wurtz-stannite Cu2MgSiSe4 | HSE06 | a-axis lattice constant 7.975 angstrom | unit-cell parameter b 6.829 angstrom | unit cell dimension c 6.533 angstrom | mass density 4.624 g/cc | avg. NN distance r_NN 2.355 angstrom | distance from selenium to the closest atom in its first coordination shell 2.281 angstrom [expt.: a = 7.953, b = 6.797, c = 6.507 Å (293 K, diffraction, on the paper's own axes), density 4.676 g/cm³ (orthorhombic, single crystal, calculated from X-ray cell)]